At the PBEsol level, cubic SnPdAuTi [F-43m] (at 15 GPa) shows a length of lattice vector a of 6.319 Å, a theoretical density of 12.37 g cm⁻³, an average nearest-neighbour interatomic distance of 2.736 Å and a ⟨d_NN⟩ (Au site, 8-fold coordination) of 2.736 Å.
According to r2SCAN, TiMoGe2 [P-6m2] (+2.4% biaxial strain in the (0001) plane) has a length of lattice vector a of 3.114 Å, a lattice parameter c of 7.736 Å, a theoretical density of 7.387 g cm⁻³, an average nearest-neighbour interatomic distance of 2.621 Å, a min. Ge–1NN distance of 2.600 Å and a first-shell Ge bond distance (max.) of 3.114 Å.
At the PBEsol level, rhombohedral ordered Sn0.1Si0.4Ge0.5 [R3m] (-1% biaxial strain in the (0001) plane) shows a length of lattice vector a of 3.951 Å, a lattice parameter c of 49.32 Å, a theoretical density of 4.440 g cm⁻³, an average nearest-neighbour interatomic distance of 2.410 Å, a min. Si–1NN distance of 2.375 Å and a first-shell Si bond distance (max.) of 2.412 Å.
According to PBE, tetragonal Cu4Mn4SrAs4 [I4/m] has a length of lattice vector a of 10.56 Å and a lattice parameter c of 3.954 Å.
At the PBEsol level, Hf2NiCu [Amm2] (+0.5% biaxial strain in the (001) plane) shows a length of lattice vector a of 4.086 Å, a lattice parameter b of 3.242 Å, a lattice parameter c of 9.762 Å, a theoretical density of 12.31 g cm⁻³, an average nearest-neighbour interatomic distance of 2.620 Å and a min. Cu–1NN distance of 2.554 Å.
According to PBE+D3(BJ), trigonal ordered MoSe1.5Te0.5 [P3m1] (+1.2% uniaxial strain along [11-20]) has a length of lattice vector a of 3.335 Å, a lattice parameter c of 12.94 Å, a theoretical density of 7.362 g cm⁻³, an average nearest-neighbour interatomic distance of 2.560 Å, a min. Mo–1NN distance of 2.526 Å and a first-shell Mo bond distance (max.) of 2.708 Å.
According to r2SCAN, orthorhombic Bi2ZnSr2 [Ibam] (+1.2% uniaxial strain along [001]) has a length of lattice vector a of 7.020 Å, a lattice parameter b of 13.83 Å, a lattice parameter c of 7.002 Å, a theoretical density of 6.434 g cm⁻³, an average nearest-neighbour interatomic distance of 3.012 Å and a min. Bi–1NN distance of 2.834 Å.
At the rev-vdW-DF2 level, monoclinic Ge4SSe2Te [Pm] (+2% uniaxial strain along [100]) shows a length of lattice vector a of 4.552 Å, a lattice parameter b of 3.891 Å, a lattice parameter c of 11.05 Å, a theoretical density of 5.160 g cm⁻³, an average nearest-neighbour interatomic distance of 2.557 Å and a min. S–1NN distance of 2.413 Å.
At the PBE level, rhombohedral HfBeP2 [R3m] (at 1 GPa) shows a length of lattice vector a of 3.787 Å, a lattice parameter c of 18.99 Å, a theoretical density of 5.271 g cm⁻³, an average nearest-neighbour interatomic distance of 2.301 Å and a ⟨d_NN⟩ (Be site, 4-fold coordination) of 2.242 Å.
At the PBE+D3(BJ) level, rhombohedral Bi2Te3 (dibismuth tritelluride) [R-3m] (+1.6% biaxial strain in the (0001) plane) shows a length of lattice vector a of 4.463 Å, a lattice parameter c of 29.70 Å, a theoretical density of 7.785 g cm⁻³, an average nearest-neighbour interatomic distance of 3.118 Å, a min. Te–1NN distance of 3.084 Å and a first-shell Te bond distance (max.) of 3.256 Å. When unstrained Bi2Te3 (R-3m) is measured, the density is 7.73 g/cm³ (298 K). When unstrained Bi2Te3 (tellurobismuthite, R-3m) is measured, a = 4.375, c = 30.39 Å.
At the PBEsol level, tetragonal SnZrBa2O6 [P4/mmm] (-0.5% biaxial strain in the (001) plane) shows a length of lattice vector a of 4.154 Å, a lattice parameter c of 8.302 Å, a theoretical density of 6.731 g cm⁻³, an average nearest-neighbour interatomic distance of 2.239 Å, a min. Sn–1NN distance of 2.057 Å and a first-shell Sn bond distance (max.) of 2.077 Å.
According to PBE+U, monoclinic V2TmLiO6 [C2/c] has a length of lattice vector a of 10.15 Å, a lattice parameter b of 8.409 Å, a lattice parameter c of 5.266 Å and an angle between the a and c axes of the conventional cell of 93.90 degrees.
At the r2SCAN level, Ge4S2SeTe [I-4m2] shows a length of lattice vector a of 5.632 Å, a lattice parameter c of 11.16 Å, a theoretical density of 5.266 g cm⁻³ and an average nearest-neighbour interatomic distance of 2.704 Å.
At the PBEsol level, trigonal ordered In0.5Ga0.5Sb [P3m1] (-3% uniaxial strain along [0001]) shows a length of lattice vector a of 4.485 Å, a lattice parameter c of 7.134 Å, a theoretical density of 5.721 g cm⁻³, an average nearest-neighbour interatomic distance of 2.679 Å, a min. Sb–1NN distance of 2.626 Å and a first-shell Sb bond distance (max.) of 2.784 Å.
At the PBEsol level, cubic CdO (cadmium monoxide) [Fm-3m] shows a length of lattice vector a of 4.686 Å, a theoretical density of 8.287 g cm⁻³ and an average nearest-neighbour interatomic distance of 2.343 Å. Experiment gives CdO (Fm-3m) a = 4.72 Å (rock salt, X-ray diffraction) and a density of 8150 kg/m³ (cubic, 298 K).
At the PBEsol level, CdHgS2 [P3m1] (+1.5% biaxial strain in the (0001) plane) shows a length of lattice vector a of 4.212 Å, a lattice parameter c of 6.656 Å, a theoretical density of 6.123 g cm⁻³, an average nearest-neighbour interatomic distance of 2.549 Å, a min. Hg–1NN distance of 2.558 Å and a first-shell Hg bond distance (max.) of 2.567 Å.
According to rev-vdW-DF2, hexagonal ordered Ta0.5Nb0.5Te2 [P-6m2] (at 4 GPa) has a length of lattice vector a of 3.581 Å, a lattice parameter c of 13.39 Å, a theoretical density of 8.759 g cm⁻³, an average nearest-neighbour interatomic distance of 2.778 Å and a ⟨d_NN⟩ (Ta site, 6-fold coordination) of 2.778 Å.
At the PBEsol level, Sn2GeSi3N8 [Pm] (-1% biaxial strain in the (001) plane) shows a length of lattice vector a of 7.951 Å, a lattice parameter b of 3.056 Å, a lattice parameter c of 8.129 Å, a theoretical density of 4.822 g cm⁻³, an average nearest-neighbour interatomic distance of 1.787 Å and a min. Ge–1NN distance of 1.826 Å.
At the LDA level, Fe2Ni4GeSi [P4/mmm] (+1% biaxial strain in the (001) plane) shows a length of lattice vector a of 3.536 Å, a lattice parameter c of 6.840 Å, a theoretical density of 8.685 g cm⁻³, an average nearest-neighbour interatomic distance of 2.445 Å, a min. Fe–1NN distance of 2.430 Å and a first-shell Fe bond distance (max.) of 2.500 Å.
At the PBEsol level, Ga2TeS [R-3m] shows a length of lattice vector a of 3.915 Å, a lattice parameter c of 18.84 Å, a theoretical density of 5.958 g cm⁻³ and an average nearest-neighbour interatomic distance of 2.707 Å.
According to PBE, CsAg3O2 [P-3m1] has a length of lattice vector a of 5.801 Å, a lattice parameter c of 5.708 Å, a theoretical density of 4.877 g cm⁻³ and an average nearest-neighbour interatomic distance of 2.358 Å.
According to PBE, monoclinic CdPdHf4 [C2/m] (-1% uniaxial strain along [010]) has a length of lattice vector a of 12.34 Å, a lattice parameter b of 3.210 Å, a lattice parameter c of 6.500 Å, a theoretical density of 12.45 g cm⁻³, an average nearest-neighbour interatomic distance of 2.979 Å and a min. Cd–1NN distance of 3.028 Å.
According to PBE, tetragonal strontium titanium trioxide [I4/mcm] (-2.4% biaxial strain in the (001) plane) has a length of lattice vector a of 5.430 Å, a lattice parameter c of 8.048 Å, a theoretical density of 5.136 g cm⁻³, an average nearest-neighbour interatomic distance of 2.086 Å, a min. Sr–1NN distance of 2.604 Å and a first-shell Sr bond distance (max.) of 2.971 Å. When unstrained SrTiO3 (I4/mcm) is measured, a = 5.511, c = 7.796 Å (diffraction). When unstrained SrTiO3 (Pm-3m) is measured, the density is 5.13 g/cm³ (specific gravity).
At the PBE level, monoclinic ordered Ge0.5Si0.5O2 [P2_1/c] shows a length of lattice vector a of 5.170 Å, a lattice parameter b of 4.371 Å, a lattice parameter c of 5.170 Å, a theoretical density of 5.139 g cm⁻³, an average nearest-neighbour interatomic distance of 1.796 Å and an angle between the a and c axes of the conventional cell of 114.4 degrees.